First-principles data

RbNiFeF7 (space group Pc) by r2SCAN+U => largest atomic moment 4.02 μB, magnetisation 0.00 T, lead of parallel spins over the best other order -19 meV per magnetic atom
VCO<sub>3</sub> (space group R-3c) by r2SCAN+U => largest atomic moment 2.30 μB, magnetisation 0.71 T, lead of parallel spins over the best other order 1 meV per magnetic atom
chromium vanadium sulfide Cr<sub>2</sub>VS<sub>4</sub> (space group Cm) by DFT (r2SCAN) => largest atomic moment 2.59 μB, magnetisation 0.00 T
cesium mercury nickel bromide Cs<sub>2</sub>HgNiBr<sub>6</sub> (space group Fm-3m) by r2SCAN+rVV10 => largest atomic moment 1.45 μB, magnetisation 0.00 T, lead of parallel spins over the best other order -95 meV per magnetic atom
MnFe(PO4)2 (space group Pmc21) by r2SCAN+U => largest atomic moment 3.98 μB, magnetisation 0.00 T, lead of parallel spins over the best other order -32 meV per magnetic atom
lithium manganese nitride Li<sub>2</sub>MnN<sub>2</sub> (space group P-4m2) by DFT (r2SCAN) (remark: the magnetic order is undecided) => largest atomic moment 2.19 μB, magnetisation 0.00 T, size of the spin polarisation at Fermi level 0.0 %, lead of parallel spins over the best other order -3 meV per magnetic atom
FeOF (space group Cmcm) by r2SCAN+U => largest atomic moment 3.97 μB, magnetisation 0.00 T, lead of parallel spins over the best other order -242.9 meV per magnetic atom [measured: FeOF (tetragonal, P42/mnm): ordered moment = 4.8 μB (for Fe, neutron diffraction)]
Sr<sub>2</sub>La<sub>3</sub>Sb<sub>3</sub>As (space group P6<sub>3</sub>/mcm) by DFT (r2SCAN) => largest atomic moment 0.07 μB, magnetisation 0.03 T, size of the spin polarisation at Fermi level 62 %, lead of parallel spins over the best other order 4 meV per magnetic atom
KCr2O2N (space group R-3m) by DFT (r2SCAN) => largest atomic moment 2.41 μB, magnetisation 0.00 T, lead of parallel spins over the best other order -130 meV per magnetic atom
barium lanthanum iron oxide BaLaFe<sub>2</sub>O<sub>6</sub> (space group P4/mmm) by DFT (r2SCAN) => largest atomic moment 3.47 μB, magnetisation 0.00 T, size of the spin polarisation at Fermi level 0.0 %, lead of parallel spins over the best other order -34 meV per magnetic atom
O'3-NaNiO<sub>2</sub> (space group C2/m) by DFT (r2SCAN) (remark: the magnetic order is undecided) => largest atomic moment 0.83 μB, magnetisation 0.30 T, lead of parallel spins over the best other order 0.0 meV per magnetic atom [measured: ordered moment = 1 μB (monoclinic Jahn-Teller distorted layered structure, powder, for Ni, neutron diffraction)]
rhombohedral LaFeO<sub>3</sub> (space group R-3c) by r2SCAN+U => largest atomic moment 3.92 μB, magnetisation 0.00 T, lead of parallel spins over the best other order -252.5 meV per magnetic atom [measured: LaFeO3 (Pnma): ordered moment = 4.6 μB (for Fe), saturation magnetisation = 0.008294 T (weak ferromagnetism of canted antiferromagnet)]
vanadium oxide VO<sub>2</sub> (space group Pbca) by r2SCAN+U => largest atomic moment 0.81 μB, magnetisation 0.38 T, lead of parallel spins over the best other order 22.8 meV per magnetic atom
intermetallic Ce<sub>2</sub>RhIn<sub>8</sub> (space group P4/mmm) by DFT (PBE) => largest atomic moment 0.78 μB, magnetisation 0.08 T, size of the spin polarisation at Fermi level 59 %, lead of parallel spins over the best other order 0.0 meV per magnetic atom [measured: ordered moment = 0.55 μB (for Ce, by neutron scattering)]
nickel manganese oxide NiMnO<sub>2</sub> (space group Fd-3m) by r2SCAN+U => largest atomic moment 4.20 μB, magnetisation 0.00 T, lead of parallel spins over the best other order -94 meV per magnetic atom
magnesium chromium antimonide MgCrSb (space group P4/nmm) by r2SCAN+rVV10 => largest atomic moment 3.59 μB, magnetisation 0.00 T, size of the spin polarisation at Fermi level 0.0 %, lead of parallel spins over the best other order -330 meV per magnetic atom
delafossite AgYbO<sub>2</sub> by DFT (r2SCAN) (remark: the magnetic order is undecided) => largest atomic moment 0.90 μB, magnetisation 0.00 T, lead of parallel spins over the best other order 0.0 meV per magnetic atom
Sr<sub>2</sub>VO<sub>3</sub>Cl (space group Pmmn) by r2SCAN+U+rVV10 => largest atomic moment 1.40 μB, magnetisation 0.00 T, lead of parallel spins over the best other order -41.8 meV per magnetic atom
cesium lithium cobalt fluoride Cs<sub>2</sub>LiCo<sub>3</sub>F<sub>12</sub> (space group R-3m) by DFT (r2SCAN) => largest atomic moment 3.03 μB
lithium manganese nickel germanide LiMnNiGe (space group F-43m) by DFT (r2SCAN) => largest atomic moment 3.80 μB, magnetisation 0.97 T, size of the spin polarisation at Fermi level 37 %, lead of parallel spins over the best other order 60.6 meV per magnetic atom
Li2CoO2 (space group P-3m1) by DFT (r2SCAN) => largest atomic moment 2.58 μB, magnetisation 0.00 T, lead of parallel spins over the best other order -1 meV per magnetic atom
chromium niobium fluoride CrNbF<sub>6</sub> (space group P-1) by r2SCAN+U (remark: the magnetic order is undecided) => largest atomic moment 3.12 μB, magnetisation 0.00 T, lead of parallel spins over the best other order -0.9 meV per magnetic atom
intermetallic Gd<sub>2</sub>Rh<sub>3</sub>Ir (space group R-3m) by DFT (r2SCAN) => largest atomic moment 7.12 μB, magnetisation 1.53 T, size of the spin polarisation at Fermi level 5 %, lead of parallel spins over the best other order 18 meV per magnetic atom
GeReF<sub>8</sub> (space group P4/mmm) by DFT (r2SCAN) => largest atomic moment 1.30 μB, magnetisation 0.00 T, lead of parallel spins over the best other order -207 meV per magnetic atom
cesium copper fluoride Cs<sub>2</sub>CuF<sub>6</sub> (space group I4/mmm) by DFT (r2SCAN) (remark: the magnetic order is undecided) => largest atomic moment 0.51 μB, magnetisation 0.07 T, lead of parallel spins over the best other order 0.0 meV per magnetic atom
sodium nickel gallium oxide NaNi<sub>3</sub>GaO<sub>5</sub> (space group P2<sub>1</sub>/m) by DFT (r2SCAN) => largest atomic moment 1.60 μB, magnetisation 0.00 T, lead of parallel spins over the best other order -107 meV per magnetic atom
Sr2MnO3F (space group P4/nmm) by r2SCAN+rVV10 => largest atomic moment 3.04 μB, magnetisation 0.00 T, lead of parallel spins over the best other order -25.1 meV per magnetic atom
scandium cobalt silicide Sc<sub>2</sub>Co<sub>3</sub>Si<sub>5</sub> (space group C2/c) by DFT (r2SCAN) (remark: the magnetic order is undecided) => largest atomic moment 0.49 μB, magnetisation 0.00 T, size of the spin polarisation at Fermi level 0.0 %, lead of parallel spins over the best other order -3 meV per magnetic atom
cobalt molybdenum sulfide CoMo<sub>2</sub>S<sub>4</sub> (space group C2/m) by DFT (r2SCAN) => largest atomic moment 1.89 μB, magnetisation 0.00 T, size of the spin polarisation at Fermi level 0.0 %, lead of parallel spins over the best other order -9 meV per magnetic atom [measured: CoMo2S4 (Cc): ordered moment = 2.14 μB (for Co, at a low temperature, by neutron diffraction, on a powder)]
cesium lead copper fluoride Cs<sub>2</sub>PbCuF<sub>6</sub> (space group I4/mmm) by DFT (r2SCAN) => largest atomic moment 0.75 μB, magnetisation 0.00 T, lead of parallel spins over the best other order -7.6 meV per magnetic atom
lanthanum nickel manganese oxide La<sub>4</sub>NiMn<sub>3</sub>O<sub>12</sub> (space group C2/m) by r2SCAN+rVV10 => largest atomic moment 3.60 μB, magnetisation 0.65 T, lead of parallel spins over the best other order 32 meV per magnetic atom
RaMn2ThO6 (space group P4/mmm) by r2SCAN+U => largest atomic moment 3.46 μB, magnetisation 0.74 T, size of the spin polarisation at Fermi level 100 %, lead of parallel spins over the best other order 24 meV per magnetic atom